First-principles data

With HSE06, we obtain for BaSr9Be4Ti2N12 (space group P4/nmm) a calculated bandgap of 1.58 eV. Calculations on CaZnGa4O8 (space group F-43m) with HSEsol yield a calculated bandgap of 4.38 eV. With HSEsol, we obtain for K$_{5}$Pb$_{3}$CuI$_{12}$ (space group Pm, No. 6) a calculated bandgap of 3.60 eV. Calculations on NiCuSb2 (space group P-3m1) with r²SCAN yield a calculated bandgap of 0.00 eV. With HSE06, we obtain for tantalum dioxyfluoride (space group P3$_{1}$21, No. 152) a calculated bandgap of 4.69 eV. When TaO2F (Pm-3m) is measured, the optical gap is 4.1 eV (powder, diffuse reflectance). Calculations on Tl$_{2}$GeO$_{3}$ (space group P$\bar{1}$, No. 2) with HSE06 yield a calculated bandgap of 2.64 eV. With G0W0 with spin-orbit coupling, we obtain for Be$_{27}$PoS$_{26}$ (space group R3m, No. 160) a calculated bandgap of 3.34 eV. With PBEsol, we obtain for CaNi$_{4}$Al (space group Cmmm, No. 65) a calculated bandgap of 0.00 eV. Calculations on Bi$_{16}$AuZr$_{15}$O$_{56}$ (space group P1, No. 1) with HSE06 yield a calculated bandgap of 1.96 eV. Calculations on Mn$_{7}$Ni$_{8}$Al$_{5}$ (space group R3m, No. 160) with r²SCAN yield a calculated bandgap of 0.00 eV. Calculations on Hf$_{2}$S$_{3}$ (space group C2/m, No. 12) with HSE06 yield a calculated bandgap of 0.00 eV. With HSE06, we obtain for LuBiO$_{4}$ (space group Cmmm, No. 65) a calculated bandgap of 1.60 eV. With r²SCAN, we obtain for D0a MoNi$_{3}$ a calculated bandgap of 0.00 eV. With HSE06, we obtain for Tl$_{2}$Sr$_{3}$O$_{4}$ (space group P$\bar{3}$m1, No. 164) a calculated bandgap of 2.77 eV. With DD-r²SCANH with spin-orbit coupling, we obtain for RbCuHfS$_{3}$ (space group Cmcm, No. 63) a calculated bandgap of 1.95 eV. As measured, it has a band gap of 1.7 eV (powder, diffuse reflectance). Calculations on ordered Ge$_{0.5}$Si$_{0.5}$Se$_{2}$ (space group I$\bar{4}$, No. 82) with r²SCAN yield a calculated bandgap of 2.41 eV. Calculations on Sr$_{3}$LuInO$_{6}$ (space group R$\bar{3}$c, No. 167) with HSE06 yield a calculated bandgap of 4.77 eV. With r²SCAN+rVV10, we obtain for Si4CS6 (space group F-43m) a calculated bandgap of 1.67 eV. With HSE06, we obtain for TiWN$_{4}$H$_{2}$ (space group Pm, No. 6) a calculated bandgap of 2.19 eV. With HSE06, we obtain for Na$_{4}$Al$_{3}$HSi$_{3}$O$_{14}$ (space group Cc, No. 9) a calculated bandgap of 4.98 eV. Calculations on As2S3 (space group Pmn21) with G0W0 with spin-orbit coupling yield a calculated bandgap of 3.22 eV. Measurements on As2S3 (monoclinic, P21/c) find a band gap of 2.5 eV. With G0W0 with spin-orbit coupling, we obtain for Zr3TeO8 (space group P21/c) a calculated bandgap of 4.63 eV. Calculations on Li$_{2}$HgSiTe$_{2}$S$_{2}$ (space group C2, No. 5) with HSE06 yield a calculated bandgap of 1.98 eV. Calculations on Li2MgZn5In10Te4Se18 (space group C2) with HSE06 yield a calculated bandgap of 1.81 eV. Calculations on CdBeTe$_{2}$ (space group Cc, No. 9) with HSE06 yield a calculated bandgap of 2.71 eV. Calculations on Li2MgSn2Se4 (space group R3m) with HSE06 yield a calculated bandgap of 0.79 eV. Calculations on PbTi$_{2}$O$_{6}$ (space group P$\bar{3}$1m, No. 162) with HSE06 yield a calculated bandgap of 2.48 eV. With r²SCAN+rVV10, we obtain for CaYSi2Te6 (space group P312) a calculated bandgap of 0.00 eV. With HSE06, we obtain for Sc$_{6}$WC$_{6}$ (space group R$\bar{3}$, No. 148) a calculated bandgap of 0.00 eV. With HSE06, we obtain for Al$_{5}$As$_{3}$S$_{3}$ (space group I2$_{1}$2$_{1}$2$_{1}$, No. 24) a calculated bandgap of 2.57 eV. Calculations on NbSCl (space group Pmmn) with vdW-DF3-opt2 yield a calculated bandgap of 0.00 eV. With HSE06, we obtain for Mg$_{5}$Zn$_{14}$ScO(OH)$_{20}$F$_{19}$ (space group P1, No. 1) a calculated bandgap of 5.29 eV.